When Ga2Al3P2As3 in Cm (+2.4% biaxial strain in the (001) plane) is calculated with GGA-PBE, the average volume per atom is 23.1 Å3/atom.
When GeSi$_{2}$O$_{6}$ in C2 (uniaxial [001] strain of -1%) is calculated with rigid-ion Morse (force field), the average volume per atom is 13.6 Å3/atom.
We ran PET-OMat-S+D3(BJ) (machine-learned potential) on TiSiC$_{2}$ in R3m ((0001) plane strained biaxially by +0.75%) and found that its average volume per atom is 11.8 Å3/atom.
When InAuSr4N2 in Amm2, #38 is calculated with SevenNet-l3i5 (machine-learned potential), the average volume per atom is 25.4 Å3/atom.
When GaBPAs in R3m is calculated with r²SCAN, the average volume per atom is 16.9 Å3/atom.
We ran PET-MAD-S 1.6 (machine-learned potential) on PX-phase lead(II) titanate ((001) plane strained biaxially by -1.5%) and found that its average volume per atom is 14.3 Å3/atom. In experiments on unstrained PbTiO3 (I4/m), the volume is 14.65 Å³/atom (293 K, diffraction).
We ran rev-vdW-DF2 on W$_{2}$Mo$_{2}$SeTe$_{7}$ in Pm and found that its average volume per atom is 24.9 Å3/atom.
We ran PET-OMat-S (machine-learned potential) on Hg$_{2}$STe in P3m1 (uniaxial [0001] strain of -1%) and found that its average volume per atom is 31.8 Å3/atom.
When Ge$_{2}$BiSb$_{3}$Te$_{8}$ in R3m ((0001) plane strained biaxially by +1%) is calculated with GGA-PBE, the average volume per atom is 31.4 Å3/atom.
When LaLuO$_{3}$ (lanthanum lutetium oxide) in P3m1 is calculated with PBE+D3(BJ), the average volume per atom is 14.6 Å3/atom.
We ran LAK on fcc copper and found that its average volume per atom is 12.2 Å3/atom. Experiment gives Cu (Fm-3m) a volume of 11.49 Å³/atom (180 K, diffraction).
When cubic calcium titanium trioxide in Pm$\bar{3}$m is calculated with GGA-PBEsol, the average volume per atom is 11.4 Å3/atom. In the lab, CaTiO3 (Pnma) shows a volume of 11.18 Å³/atom (298 K, diffraction).
We ran MACE-MPA-0 (machine-learned potential) on intermetallic ThHg$_{2}$ in P6$_{3}$/mmc (remark: doubtful: it relaxed to a cell whose proportions differ from the given one's by over 8%) and found that its average volume per atom is 25.7 Å3/atom. As measured, it has a volume of 24.96 Å³/atom (diffraction).
We ran PET-OMAD-S (machine-learned potential) on magnesium mercury zinc telluride (MgHg$_{3}$ZnTe$_{5}$) in Imm2 ((100) plane strained biaxially by -0.75%) and found that its average volume per atom is 32.7 Å3/atom.
When Sn2Si3Ge5 in I-4m2 is calculated with GGA-PBEsol, the average volume per atom is 23.9 Å3/atom.
We ran r²SCAN on InAlPAs in P3m1 and found that its average volume per atom is 24.2 Å3/atom.
We ran GGA-PBE on ZrPdSn in F-43m and found that its average volume per atom is 21.8 Å3/atom. Measurements on it find a volume of 21.05 Å³/atom (diffraction).
When scandium lutetium aluminum selenide (ScLuAl$_{2}$Se$_{6}$) in P2$_{1}$/c is calculated with r²SCAN, the average volume per atom is 23.3 Å3/atom.
We ran GGA-PBE on Ti$_{6}$AlSiC$_{4}$ in P$\bar{6}$m2 (uniaxial [11$\bar{2}$0] strain of -3%) and found that its average volume per atom is 12.2 Å3/atom.
When Na$_{6}$CTe in P$\bar{6}$m2 is calculated with MACE-MPA-0 (machine-learned potential), the average volume per atom is 25.6 Å3/atom.
We ran GGA-PBE on cesium lead tin chloride (CsPbSnCl$_{5}$) in Fmmm and found that its average volume per atom is 32.6 Å3/atom.
When rock salt germanium carbide in Fm$\bar{3}$m is calculated with PBE+D3(BJ), the average volume per atom is 10.2 Å3/atom.
When SnTe in Pnma is calculated with rVV10, the average volume per atom is 34.1 Å3/atom. Experimentally, SnTe (Fm-3m) has a volume of 31.11 Å³/atom (diffraction).
We ran PBE+D4 on bismuth selenide (BiSe$_{3}$) in R3m and found that its average volume per atom is 25.2 Å3/atom.